First-principles data

## Hf2Ti2TaN5 (Imm2, No. 44)
revTPSS results
remark: doubtful: it includes the strain energy of another functional's geometry
formation energy: -1.65 eV per atom

## mohite (dicopper tin trisulfide), -1.2% uniaxial strain along [010]
PET-MAD-S 1.6 (machine-learned potential) results
volume: 19.9 Å³ per atom
experiment: unstrained Cu2SnS3 (Cc): volume 20.06 Å³/atom (293 K, diffraction)

## palladium(II) selenide (P42/m, No. 84), -1.5% biaxial strain in the (001) plane
PET-OMAD-S (machine-learned potential) results
energy relative to the unstrained cell: 3.779 meV/atom
mean in-plane stress, positive in tension: -2.106 GPa

## CuGaO2 (P3m1)
r²SCAN+D4 results
volume: 11.8 Å³ per atom
experiment: CuGaO2 (R-3m): volume 11.32 Å³/atom (diffraction)

## alpha-tin (Fd-3m, No. 227), at 3 GPa
LDA results
lattice constant a: 6.354 Å
density: 6.147 g/cm³
mean distance to the nearest neighbour: 2.751 Å
shortest distance from Sn to its first shell of neighbours: 2.751 Å
longest distance from Sn to its first shell of neighbours: 2.751 Å
change in volume: -5.582 %
experiment: Sn (alpha, Fd-3m) at ambient pressure: a = 6.489 Å; Sn (α (gray), Fd-3m) at ambient pressure: density 5.77 g/cm³ (293 K)

## HgZnS2 (R3m, No. 160)
LDA results
formation energy: -0.69 eV per atom

## KYCuO3 (Imm2, No. 44)
r²SCAN results
density of states within about 0.2 eV of the Fermi level: 0.151 states/eV per atom

## SnWO5 (Pmc21, No. 26), -1% uniaxial strain along [001]
r²SCAN results
longest distance from O to its first shell of neighbours: 1.977 Å
mean transverse strain: 0.199 %

## rutile SnO2 (P42/mnm), +3% uniaxial strain along [001]
LDA results
remark: without LO-TO splitting
highest zone-center phonon: 743 cm⁻¹
experiment: unstrained SnO2 (rutile, P42/mnm): highest zone-centre phonon 776 cm⁻¹ (single crystal, B2g, Raman)

## CeIr5 (P6/mmm, No. 191)
WC results
density of states within about 0.2 eV of the Fermi level: 1.240 states/eV per atom

## Sr2ZrNbO6 (P4/mmm, No. 123)
LDA results
density of states within about 0.2 eV of the Fermi level: 0.207 states/eV per atom

## rock-salt TiN (Fm-3m), +3% biaxial strain in the (001) plane
optB86b-vdW results
theoretical band gap: 0.00 eV
experiment: unstrained TiN (rock-salt (B1), Fm-3m): band gap 0 eV (a metal, no gap)

## FeVSi2 (P21, No. 4)
r²SCAN results
density of states within about 0.2 eV of the Fermi level: 0.729 states/eV per atom

## Ga4TeSeS2 (P3m1, No. 156)
SevenNet-0+D3(BJ) (machine-learned potential) results
lowest optical phonon at the zone centre (negative if imaginary): 17.47 cm⁻¹

## La3TiAl2O9 (P4/mmm, No. 123), -1% uniaxial strain along [110]
PBE results
volume: 11.5 Å³ per atom

## β-NaFeO2-type magnesium silicon nitride
PBEsol results
remark: without LO-TO splitting
highest zone-center phonon: 949 cm⁻¹
experiment: highest zone-centre phonon 1026 cm⁻¹ (wurtzite-derived orthorhombic, powder, Raman)

## Hf2ZrCAs (R3m, No. 160)
r²SCAN results
density of states within about 0.2 eV of the Fermi level: 0.470 states/eV per atom

## 1T-hafnium diselenide, at 4 GPa
B3LYP results
theoretical smallest direct gap: 2.426 eV
experiment: HfSe2 (1T, P-3m1) at ambient pressure: smallest direct gap 2.02 eV (reflectivity)

## zinc-blende gallium(III) nitride
HSE06 results
theoretical smallest direct gap: 2.587 eV
experiment: band gap 3.23 eV (zincblende, direct, modulated photoreflectance)

## rock-salt silver(I) bromide, -0.5% biaxial strain in the (111) plane
r²SCAN results
remark: doubtful
hole mass (harmonic mean over directions): 0.572 m_e
experiment: unstrained AgBr (Fm-3m): hole mass 0.79 m_e (single crystal, polaron mass; one of two values from band anisotropy, cyclotron resonance)

## YFeNi4Se8 (F-43m)
PBE results
volume: 20.7 Å³ per atom

## Pb3Se2Te (C2/c)
LAK results
remark: doubtful: it includes the strain energy of another functional's geometry
formation energy: -0.61 eV per atom

## PbCdSe2 (R-3m, No. 166), +1.5% biaxial strain in the (0001) plane
PBEsol results
volume: 25.6 Å³ per atom

## Ge2SSe (Pm, No. 6)
LDA results
volume: 20.5 Å³ per atom

## indium niobate (P-4m2, No. 115), at 2 GPa
LDA results
remark: doubtful
electron effective mass: 0.67 electron masses

## TiWAl6 (P4/mmm, No. 123)
r²SCAN results
remark: without LO-TO splitting
highest zone-center phonon: 383 cm⁻¹

## copper
PBEsol results
bulk modulus: 168 GPa
experiment: bulk modulus 133 GPa (298 K)

## MgCdAlGa3O8 (R3m)
LDA results
theoretical band gap: 2.57 eV

## Al2PAs (Ima2, No. 46)
TPSS results
remark: doubtful: it includes the strain energy of another functional's geometry
formation energy: -0.56 eV per atom

## TiSiO4 (Cmmm), +2% biaxial strain in the (001) plane
r²SCAN results
theoretical smallest direct gap: 1.508 eV

## Sn3GeS8 (P2/m, No. 10), on the lattice of Sn3GeSe8
rev-vdW-DF2 results
hole mass (harmonic mean over directions): 0.394 m_e

## PZT 50/50 (Pmm2, No. 25), +3.38% shear strain between [100] and [001]
PBE results
mean distance to the nearest neighbour: 2.024 Å
shortest distance from O to its first shell of neighbours: 1.763 Å
longest distance from O to its first shell of neighbours: 2.182 Å